Computed values

NaAsSe<sub>2</sub> (space group R3m) was studied in PBEsol, where its Debye temperature from elastic wave velocities equals 260.2 K. ScPOTeSe2 (space group P1) (on the lattice of AlPOTeSe2) was studied in DD-RSH-CAM, where its computed band gap equals 2.00 eV. Within MS-PBEl, AlPd<sub>3</sub> (space group I4/mmm) is found to have an average DOS within approximately ±0.2 eV of the Fermi level of 0.519 states/eV per atom and an average Fermi velocity of 4.777 10⁵ m/s. Within MN12-SX, TaScN<sub>2</sub>O (space group Pmc2<sub>1</sub>) (at the lattice parameters of YTaN<sub>2</sub>O) is found to have a computed E<sub>g</sub> (direct) of 2.919 eV. Within HSE06, La<sub>2</sub>AsS (space group P4/mmm) is found to have a computed band gap of 0.00 eV. pyrite FeS<sub>2</sub> (5 GPa) was studied in r²SCAN, where its unit-cell parameter a equals 5.349 Å, its mass density equals 5.205 g/cm³, its avg. NN distance r<sub>NN</sub> equals 2.172 Å, its d<sub>min</sub>(S–first shell) equals 2.141 Å, its maximum first-shell S–neighbour separation r<sub>max</sub> equals 2.235 Å and its relative change in volume ΔV/V<sub>0</sub> equals -2.941 %. Measurements on FeS2 (pyrite, Pa-3) at ambient pressure find a = 5.428 Å (X-ray diffraction) and a density of 4.9 g/cm³ (natural mineral). ZnTe (space group P6<sub>4</sub>22) was studied in Stillinger-Weber (force field) (remark: doubtful: it relaxed to a cell whose proportions differ from the given one's by over 8%), where its softest optical mode frequency at q = 0 (negative if unstable) equals 58.44 1/cm. Cu2ScAlSe4 (space group I-42m) (+0.5% biaxial strain in the (001) plane) was studied in r²SCAN, where its softest optical mode frequency at q = 0 (negative if unstable) equals 56.58 1/cm, its ε<sub>∞</sub> (isotropic average) equals 7.533 and its polarization-averaged long-wavelength refractive index equals 2.745. Co<sub>2</sub>SbAsTe<sub>2</sub> (space group P2<sub>1</sub>) was studied in r²SCAN (remark: doubtful), where its directionally averaged hole effective mass (harmonic mean) equals 0.348 m0. V2Al3Zn3 (space group C222) was studied in PBEsol, where its ν<sub>H</sub> equals 0.268, its longitudinal wave speed c<sub>L</sub> in a polycrystal equals 6.086 km s⁻¹, its transverse acoustic velocity v<sub>T</sub> in polycrystalline form equals 3.424 km s⁻¹ and its Debye temperature from elastic wave velocities equals 470.0 K. Within MACE-MPA-0 (machine-learned potential), MoZr<sub>3</sub>Si<sub>2</sub> (space group Fmm2) is found to have a cell volume per atom of 17.8 A^3/atom. Within PBEsol, Nb<sub>2</sub>V (space group I4/mmm) is found to have a softest optical mode frequency at q = 0 (negative if unstable) of 172.8 1/cm. GaScLi<sub>2</sub>Te<sub>4</sub> (space group I-4) was studied in HSE06, where its computed E<sub>g</sub> (direct) equals 2.477 eV. Ga<sub>3</sub>AgAs<sub>2</sub>S<sub>2</sub> (space group P-4m2) (at the lattice parameters of AgGa<sub>3</sub>As<sub>2</sub>Se<sub>2</sub>) was studied in HSE06, where its softest optical mode frequency at q = 0 (negative if unstable) equals 40.64 1/cm. Nb<sub>2</sub>BaNaO<sub>6</sub> (space group P4/mmm) was studied in PBEsol, where its formation energy per atom equals -2.78 eV per atom. In<sub>4</sub>S<sub>3</sub> (space group R-3m) was studied in r²SCAN, where its formation energy per atom equals -0.50 eV per atom.